Calculated properties

Within r2SCAN, orthorhombic ordered Ge$_{1.5}$Si$_{1.5}$N$_4$ [Imm2] is found to have a calculated largest gap near E$_F$ of 2.721 eV and a calculated E$_{gap}$ (HOMO-LUMO) of 2.721 eV.

Within HSE06@PBE, a neutral O vacancy (site 5 of 6) in SnSiGeO6 [P1] (27-atom cell) is found to have a calculated largest gap near E$_F$ of 4.307 eV and a calculated E$_{gap}$ (HOMO-LUMO) of 4.307 eV.

A neutral O vacancy in Na3OCl [Pm-3m] (35-atom cell) was studied in LDA, where its calculated largest gap near E$_F$ equals 1.194 eV and its calculated E$_{gap}$ (HOMO-LUMO) equals 1.194 eV.

Zr substituting for Ta in ScTaO4 [I41md] (1 in 6) was studied in PBEsol, where its calculated largest gap near E$_F$ equals 3.194 eV and its calculated E$_{gap}$ (HOMO-LUMO) equals 0.000 eV.

The point defect As$_{S}$ (site 4 of 4) in monoclinic AgLiP$_2$S$_6$ [C2] (As doping level: 8.33%) was studied in r2SCAN, where its calculated largest gap near E$_F$ equals 0.741 eV and its calculated E$_{gap}$ (HOMO-LUMO) equals 0.000 eV.

Within PBEsol, the point defect Sn$_{Zn}$ (site 2 of 2) in tetragonal ordered Mg$_{0.2}$Zn$_{0.8}$O [I4/mmm] (1 out of 20) (remark: doubtful) is found to have a calculated largest gap near E$_F$ of 0.695 eV. As measured, Mg0.2Zn0.8O (alloy, wurtzite, P63mc) has an optical gap of 3.75 eV (film, 300 K, nominal composition, Mg fraction 0.1725 by EDX, Tauc plot of absorption).

rhombohedral ordered Ge$_{0.25}$Si$_{0.75}$ [R3m] (+1% biaxial strain in the (0001) plane ({111} of the parent cubic lattice)) was studied in PBE0 (remark: doubtful: the step to a band edge, which was taken from another method's bands, may not hold here), where its calculated largest gap near E$_F$ equals 1.917 eV and its calculated E$_{gap}$ (HOMO-LUMO) equals 1.917 eV.

Within PBEsol, the neutral point defect V$_{Cs}$ in orthorhombic CsBrF$_4$ [Immm] (cell size N$_{atoms}$ = 24) is found to have a calculated largest gap near E$_F$ of 3.415 eV and a calculated E$_{gap}$ (HOMO-LUMO) of 0.000 eV.

A freestanding sheet of ordered AlTe$_{0.5}$Se$_{0.5}$ was studied in HSEsol, where its calculated largest gap near E$_F$ equals 2.347 eV and its calculated E$_{gap}$ (HOMO-LUMO) equals 2.347 eV.

Within PBEsol, the point defect Y$_{Zr}$ (site 1 of 2) in orthorhombic ordered Hf$_{0.25}$Zr$_{0.75}$O$_2$ [Pmm2] (1 out of 6) is found to have a calculated largest gap near E$_F$ of 4.034 eV and a calculated E$_{gap}$ (HOMO-LUMO) of 0.000 eV.

Within HSE06, a freestanding sheet of Li$_4$OI$_2$ is found to have a calculated largest gap near E$_F$ of 5.392 eV and a calculated E$_{gap}$ (HOMO-LUMO) of 5.392 eV.

The neutral point defect V$_{Zn}$ (site 5 of 5) in monoclinic ordered ZnS$_{0.2}$Se$_{0.8}$ [Cm] (cell size N$_{atoms}$ = 30) was studied in PBE, where its calculated largest gap near E$_F$ equals 1.081 eV and its calculated E$_{gap}$ (HOMO-LUMO) equals 0.000 eV. Experiment gives ZnS0.2Se0.8 (P63mc) a band gap of 2.84 eV (nanostructure, UV-vis absorption edge).

α-Ge$_3$N$_4$ was studied in HSE06, where its calculated largest gap near E$_F$ equals 3.419 eV and its calculated E$_{gap}$ (HOMO-LUMO) equals 3.419 eV.

The point defect S$_{Cl}$ in orthorhombic CaCl$_2$ [Pnnm] (S doping level: 6.25%) was studied in HSE06@PBE, where its calculated largest gap near E$_F$ equals 3.872 eV, its calculated E$_{gap}$ (HOMO-LUMO) equals 2.385 eV, its net spin magnetisation per cell equals 1 Bohr magnetons and its largest single-site spin moment (m$_{max}$) equals 0.450 Bohr magnetons. Experimentally, undoped CaCl2 (Pnnm) has a band gap of 10.5 eV (single crystal, XPS and quantum yield).

Within revTPSS, the point defect Cd$_{Ag}$ in rock-salt AgCl (1 out of 16) is found to have a calculated largest gap near E$_F$ of 0.713 eV and a calculated E$_{gap}$ (HOMO-LUMO) of 0.000 eV. Experimentally, undoped AgCl (Fm-3m) has a band gap of 3.2 eV (298 K).

Na substituting for Li in LiBiCl6 [R-3] (1 in 4) was studied in HSE06@PBE, where its calculated largest gap near E$_F$ equals 4.643 eV and its calculated E$_{gap}$ (HOMO-LUMO) equals 1.809 eV.

Within HSE06@PBE, orthorhombic ordered Sn$_{0.75}$Ge$_{0.25}$O$_2$ [Cmmm] is found to have a calculated largest gap near E$_F$ of 2.398 eV and a calculated E$_{gap}$ (HOMO-LUMO) of 2.398 eV.

trigonal HfSnS$_4$ (hafnium tin sulfide) [P3m1] was studied in PBE+D3(BJ), where its calculated largest gap near E$_F$ equals 1.050 eV and its calculated E$_{gap}$ (HOMO-LUMO) equals 1.050 eV.

Within PBEsol, the point defect Al$_{Si}$ (site 1 of 2) in tetragonal ordered Ge$_{0.5}$Si$_{2.5}$N$_4$ [I$\bar{4}$] (1 out of 10) is found to have a calculated largest gap near E$_F$ of 3.437 eV and a calculated E$_{gap}$ (HOMO-LUMO) of 0.000 eV.

monoclinic ordered Ge$_{0.5}$Si$_{0.5}$O$_2$ [P2$_1$] was studied in PBE+D3, where its calculated largest gap near E$_F$ equals 4.180 eV and its calculated E$_{gap}$ (HOMO-LUMO) equals 4.180 eV.

Within HSE06@PBE, monoclinic ordered Ga$_{0.8}$Al$_{0.2}$P [Cm] is found to have a calculated largest gap near E$_F$ of 2.207 eV and a calculated E$_{gap}$ (HOMO-LUMO) of 2.207 eV.

The neutral point defect V$_{Mg}$ (site 1 of 3) in triclinic Zn$_4$Mg$_3$S$_6$Se [P1] (cell size N$_{atoms}$ = 28) was studied in HSE06 (remark: doubtful: the moment doesn't fit the electron count, so bands are partly filled on this k-mesh), where its calculated largest gap near E$_F$ equals 2.835 eV, its calculated E$_{gap}$ (HOMO-LUMO) equals 0.000 eV, its net spin magnetisation per cell equals 1 Bohr magnetons and its largest single-site spin moment (m$_{max}$) equals 0.327 Bohr magnetons.

rhombohedral SrMgSe$_2$ (strontium magnesium selenide) [R$\bar{3}$m] (-1.5% biaxial strain in the (0001) plane ({111} of the parent cubic lattice)) was studied in PBE+D3(BJ), where its calculated largest gap near E$_F$ equals 2.224 eV and its calculated E$_{gap}$ (HOMO-LUMO) equals 2.224 eV.

The point defect Hf$_{Sc}$ in rhombohedral ordered YSc$_{0.5}$In$_{0.5}$N$_2$ [R$\bar{3}$m] (1 out of 4) was studied in PBEsol, where its calculated largest gap near E$_F$ equals 0.700 eV and its calculated E$_{gap}$ (HOMO-LUMO) equals 0.000 eV.